DFT-r2SCAN run on (10-3)-oriented Ga2AlAs3 surface [C2] finished: ionization energy = 5.32 eV
DFT-r2SCAN run on TlTaO3 [P21/c], (100) surface finished: ionization energy = 5.70 eV
DFT-r2SCAN run on (10-11)-oriented CaMg2P2 surface [P-3m1] finished: ionization energy = 3.99 eV
r²SCAN+rVV10 run on (100)-oriented Tl2SiTe4 surface [Pnma] finished: ionization energy = 4.88 eV
DFT-r2SCAN run on magnesium aluminium oxide (MgAl2O4) [R-3], (11-20) surface plane finished: ionization energy = 5.58 eV
DFT-r2SCAN run on Dy2O3 [Ia-3], (111) surface (remark: 4f levels left out) finished: ionization energy = 5.68 eV
DFT-r2SCAN run on (110)-oriented HgP2 surface [Pna2_1] finished: ionization energy = 5.02 eV
DFT-r2SCAN run on (001)-oriented Ga3OCl5 surface [P-1] finished: ionization energy = 7.22 eV
r²SCAN+rVV10 run on (100)-oriented rock-salt aluminium nitride surface finished: ionization energy = 4.90 eV [experiment: AlN (P63mc): ionisation energy 9.5 eV (air-exposed epitaxial film, unchanged after sputter and anneal, synchrotron ARUPS)]
DFT-r2SCAN run on HfSnTe3 [Fddd], (111) surface finished: ionization energy = 5.13 eV
r²SCAN+rVV10 run on (110)-oriented GeRuSe surface [Pmn2_1] finished: ionization energy = 5.03 eV
r²SCAN+rVV10 run on (0001)-oriented Sb2SeS2 surface [R-3m] finished: ionization energy = 5.91 eV
r²SCAN+U run on V2SiO4 [Fd-3m], (100) surface finished: ionization energy = 4.49 eV
DFT-r2SCAN run on (100)-oriented PtGaIrTeS2 surface [P2_1] finished: ionization energy = 5.29 eV
DFT-r2SCAN run on (110)-oriented Li4Cu2NbVS8 surface [P-4m2] finished: ionization energy = 4.45 eV
DFT-r2SCAN run on (101)-oriented β-bismuth trioxide surface finished: ionization energy = 5.00 eV
DFT-r2SCAN run on TiSnO3 [P-31c], (0001) surface finished: ionization energy = 5.10 eV
DFT-r2SCAN run on (0001)-oriented LiTaO2 surface [P6_3/mmc] finished: ionization energy = 1.60 eV
r²SCAN+rVV10 run on magnesium hydroxide bromide (Mg(OH)Br) [P-3m1], (0001) surface plane finished: ionization energy = 6.97 eV
r²SCAN+rVV10 run on NaSb5Te8 [P2/m], (001) surface finished: ionization energy = 5.20 eV
DFT-r2SCAN run on TiSi2C3 [R3m], (11-20) surface finished: ionization energy = 5.19 eV
r²SCAN+rVV10 run on (210)-oriented Cd4BeSe5 surface [I-4] finished: ionization energy = 6.00 eV
r²SCAN+rVV10 run on PbSiF6 [P42/mcm], (102) surface finished: ionization energy = 9.29 eV
DFT-r2SCAN run on (100)-oriented Sb2TeO8 surface [P2_1/c] finished: ionization energy = 7.48 eV
DFT-r2SCAN run on (101)-oriented GaGe2Si2As surface [P2_12_12_1] finished: ionization energy = 5.03 eV
r²SCAN+rVV10 run on trifluorosulfonium tetrafluoroborate ((SF3)(BF4)) [P-3], (10-11) surface plane finished: ionization energy = 8.47 eV
DFT-r2SCAN run on (100)-oriented Mg2SbN3 surface [Imm2] finished: ionization energy = 4.80 eV
r²SCAN+rVV10 run on dibismuth tritelluride (Bi2Te3) [P-3m1], (0001) surface plane finished: ionization energy = 5.64 eV [experiment: Bi2Te3 (R-3m): ionisation energy 5.3 eV (photoemission threshold)]
DFT-r2SCAN run on (010)-oriented β-lithium beryllium silicate surface finished: ionization energy = 6.60 eV
r²SCAN+rVV10 run on (100)-oriented alpha-tin(II) selenide surface finished: ionization energy = 4.91 eV [experiment: ionisation energy 4.92 eV (orthorhombic (GeS-type, Pnma), (100) face, XPS secondary cut-off)]
DFT-r2SCAN run on (011)-oriented SnMo5O8 surface [P2_1/c] finished: ionization energy = 4.68 eV
r²SCAN+rVV10 run on Ga3AlAs4 [P3m1], (11-20) surface finished: ionization energy = 5.37 eV